According to HSE, Cu₂HfSSe₂ [C2/m] (+1.2% uniaxial strain along [010]) has a cell length a of 18.76 Å, a b lattice parameter of 3.865 Å, a lattice constant c of 6.803 Å, a mass density of 6.700 g/cm³, a mean NN distance of 2.407 Å and a distance from selenium to the closest atom in its first coordination shell of 2.406 Å.

At the r²SCAN+D3(BJ) level, C₄H₉NO₄Se [Pc] (at 3 GPa) shows a cell length a of 6.558 Å, a b lattice parameter of 4.706 Å, a lattice constant c of 11.77 Å, a mass density of 2.193 g/cm³, a mean NN distance of 1.152 Å and a distance from selenium to the closest atom in its first coordination shell of 1.929 Å.

As measured, Bi2Te2Se (R-3m) has a = 4.28, c = 29.86 Å (tetradymite type, hexagonal axes) and a density of 8.08 g/cm³ (kawazulite, calculated from X-ray cell). According to HSE06+D3, tetradymite-type Bi2Te2Se [R-3m] has a cell length a of 4.290 Å, a lattice constant c of 30.67 Å, a mass density of 7.667 g/cm³, a mean NN distance of 3.040 Å, a distance from selenium to the closest atom in its first coordination shell of 3.088 Å and a largest Se–ligand distance in the first coordination shell of 3.088 Å.

At the GGA-PBEsol level, Co₆BSiGe [P6̄] (spins ferromagnetic) shows a cell length a of 6.276 Å, a lattice constant c of 2.653 Å, a mass density of 8.534 g/cm³ and a mean NN distance of 2.192 Å.

At the r²SCAN+D3(BJ) level, MoSeTe [P3̄m1] shows a cell length a of 3.415 Å, a lattice constant c of 27.15 Å, a mass density of 7.329 g/cm³ and a mean NN distance of 2.625 Å.

At the r²SCAN level, HfZr₃Mo₂Si₄ [Amm2] (+1% biaxial strain in the (001) plane) shows a cell length a of 3.824 Å, a b lattice parameter of 9.574 Å, a lattice constant c of 9.409 Å, a mass density of 7.293 g/cm³, a mean NN distance of 2.564 Å and a distance from silicon to the closest atom in its first coordination shell of 2.415 Å.

Experiment gives C5H7N11O6 (P-1) a = 6.843, b = 7.191, c = 12.012 Å (single crystal, 150 K, single-crystal X-ray diffraction, on the paper's own axes). At the rVV10 level, C₅H₇N₁₁O₆ [P1̄] (at 4 GPa) shows a cell length a of 6.281 Å, a b lattice parameter of 6.957 Å, a lattice constant c of 11.69 Å, a mass density of 2.120 g/cm³, a mean NN distance of 1.184 Å and a distance from hydrogen to the closest atom in its first coordination shell of 1.023 Å.

When C6H6BIO2 (P-1) is measured, a = 4.913, b = 7.259, c = 11.19 Å (single crystal, 193 K, single-crystal X-ray diffraction, on the paper's own axes). According to HSE06+D3, C₆H₆BIO₂ [P1̄] (at 1 GPa) has a cell length a of 4.779 Å, a b lattice parameter of 7.016 Å, a lattice constant c of 10.71 Å, a mass density of 2.312 g/cm³, a mean NN distance of 1.177 Å and a distance from boron to the closest atom in its first coordination shell of 1.362 Å.

At the r²SCAN level, Cs₂LiCrH₆ [P3̄m1] (spins ferromagnetic) shows a cell length a of 6.260 Å, a lattice constant c of 4.996 Å, a mass density of 3.240 g/cm³ and a mean NN distance of 2.055 Å.

At the r²SCAN level, Zr₂TiPt₄Si₄ [Immm] (+2.4% uniaxial strain along [010]) shows a cell length a of 3.992 Å, a b lattice parameter of 6.936 Å, a lattice constant c of 12.87 Å, a mass density of 10.46 g/cm³, a mean NN distance of 2.498 Å and a distance from silicon to the closest atom in its first coordination shell of 2.355 Å.

As measured, PuZn2 (Fd-3m) has a = 7.747 Å (Cu2Mg type, Zn-rich limit) and a density of 10.54 g/cm³ (Cu2Mg type, from X-ray cell). According to GGA-PBEsol, PuZn₂ [Fd3̄m] has a cell length a of 7.530 Å, a mass density of 11.66 g/cm³ and a mean NN distance of 2.816 Å.

At the r²SCAN level, La₄Ga₃Sn [Pmm2] shows a cell length a of 4.301 Å, a b lattice parameter of 4.673 Å, a lattice constant c of 11.64 Å, a mass density of 6.271 g/cm³ and a mean NN distance of 2.999 Å.